Computed values

1. Al2InN3 [P-3m1]: GGA-PBE formation energy -0.60 eV atom⁻¹
2. hexagonal close-packed titanium: LDA V/N 16.1 Å³ per atom [expt.: volume = 17.66 Å³/atom (diffraction)]
3. NbV [Pm-3m]: AM05 near-Fermi-level density of states (DOS, window half-width ≈ 0.4 eV) 1.543 states/eV per atom
4. In2NAs [R3m]: GGA-PBEsol (remark: doubtful) electron-phonon resistivity at 300 K 69.4 μΩ·cm
5. GaAl2P2As [I-4m2]: GGA-PBE lowest optical phonon frequency at Γ (imaginary shown as negative) 94.54 cm^-1
6. B1 hafnium nitride: GGA-PBEsol near-Fermi-level density of states (DOS, window half-width ≈ 0.2 eV) 0.300 states/eV per atom, ⟨vF⟩ 11.00 10⁵ m/s, isotropic shear modulus μ (Hill approximation) 170.3 GPa, aggregate Young's modulus Y (VRH) 428.2 GPa, elastic stiffness c11 657.0 GPa, elastic stiffness c12 112.1 GPa [expt.: shear modulus = 141 GPa (isotropic average), Young's modulus = 420 GPa (ceramic, 298 K, stoichiometric, porosity unknown), C11 = 679 GPa (rock salt), C12 = 119 GPa (295 K, neutron scattering)]
7. Ag2CuIn [I-4m2]: GGA-PBEsol (remark: without LO-TO splitting) highest phonon wavenumber at q = 0 (without LO–TO splitting) 176 cm^-1
8. AlB2-type vanadium diboride, [11-20] axis strained uniaxially by -0.75%: GGA-PBEsol (remark: without LO-TO splitting) highest phonon wavenumber at q = 0 (without LO–TO splitting) 963 cm^-1
9. LuRu [Pm-3m]: r²SCAN V/N 18.3 Å³ per atom [expt.: volume = 18.45 Å³/atom (diffraction)]
10. zinc-blende ZnS [F-43m], (001) in-plane biaxial strain of +1.5%: optB88-vdW reciprocal of the direction-averaged inverse hole effective mass 0.378 m_e, E_strain 2.133 meV per atom, mean in-plane normal stress in the tension-positive convention 1.237 GPa [expt.: unstrained ZnS (zincblende, F-43m): hole mass = 0.59 m_e (300 K)]
11. ordered In0.5Al0.5N [R3m], (0001) in-plane biaxial strain of +1.6%: HSE06@PBE computed band gap 1.90 eV [expt.: In0.5Al0.5N (alloy, wurtzite, P63mc): optical gap = 2.56 eV (film, sputtered on sapphire, degenerate n-type 10^20-10^21 cm-3, Burstein-Moss shifted)]
12. C54 titanium disilicide: GGA-PBEsol V/N 13.8 Å³ per atom [expt.: volume = 14.14 Å³/atom (diffraction)]
13. 2H graphite (carbon), (0001) in-plane biaxial strain of +1.2%: rev-vdW-DF2 ε⊥ (normal to the (0001) plane) 0.193 %
14. ordered Ga0.25Al0.75N [P-4m2]: PBEsol on HSE06 bands + SOC electron mobility averaged over all directions at 300 K 534.8 cm²/Vs, mobility of electrons within the basal plane at T = 300 K 486.8 cm²/Vs, electron mobility parallel to c at 300 K 630.7 cm²/Vs, electron mobility μe in the loading direction at T = 300 K 630.7 cm²/Vs, electron mobility μe at 300 K averaged over directions normal to the stress axis 486.8 cm²/Vs, 300 K hole mobility μp, avg. over crystal directions 31.77 cm²/Vs [expt.: Ga0.25Al0.75N (alloy, P63mc): electron mobility = 23.3 cm²/(V s) (film, 8.1e+18 carriers per cm³, n-type, Si-doped), electron mobility = 24 cm²/(V s) (film, 7.3e+18 carriers per cm³, n-type, Si-doped), electron mobility = 26 cm²/(V s) (film, doped, 5.6e+18 carriers per cm³, 295 K, Hall mobility, Hall effect)]
15. NbSiC2 [P3m1]: GGA-PBEsol (remark: without LO-TO splitting) highest phonon wavenumber at q = 0 (without LO–TO splitting) 715 cm^-1
16. Mn2B [I4/mcm], on the lattice of Ni2B: LDA near-Fermi-level density of states (DOS, window half-width ≈ 0.2 eV) 0.894 states/eV per atom
17. rock-salt calcium oxide, [001] axis strained uniaxially by +3%: GGA-PBEsol crystal density 3.374 g/cc, average nearest-neighbor distance ⟨dNN⟩ 2.370 Å, shortest Ca nearest-neighbour distance 2.370 Å, longest Ca bond length in the first coordination shell 2.456 Å, average transverse strain -0.578 % [expt.: unstrained CaO (lime, cubic, Fm-3m): density = 3.32 g/cm³]
18. HfZrN2 [P-6m2]: LDA formation energy -2.40 eV atom⁻¹
19. Cs4ClF3 [Pm-3m]: PET-OMAD-S (machine-learned potential) V/N 31.2 Å³ per atom
20. rock-salt YS [Fm-3m]: GGA-PBEsol near-Fermi-level density of states (DOS, window half-width ≈ 0.2 eV) 0.438 states/eV per atom, ⟨vF⟩ 9.014 10⁵ m/s, direction-averaged ωp 6.965 eV, orientation-averaged ρλ product 9.732 10⁻¹⁶ Ω m²
21. vacancy-ordered double perovskite Cs2SnCl6 [Fm-3m], at 4.5 GPa: HSE06@PBE computed band gap 3.60 eV [expt.: Cs2SnCl6 (cubic vacancy-ordered perovskite, Fm-3m) at ambient pressure: optical gap = 4.4 eV (powder, optical absorption)]
22. RuSe2 (ruthenium diselenide) [P42/mnm]: r²SCAN formation energy -0.21 eV atom⁻¹ [expt.: RuSe2 (pyrite type, Pa-3): formation enthalpy = -161.5 kJ/mol (298 K)]
23. AlB2N2P [P3m1]: MACE-MPA-0 (machine-learned potential) (remark: without LO-TO splitting) highest phonon wavenumber at q = 0 (without LO–TO splitting) 995 cm^-1
24. layered lithium cobalt oxide, (0001) in-plane biaxial strain of +1.2%: GGA-PBEsol ε⊥ (normal to the (0001) plane) -0.787 %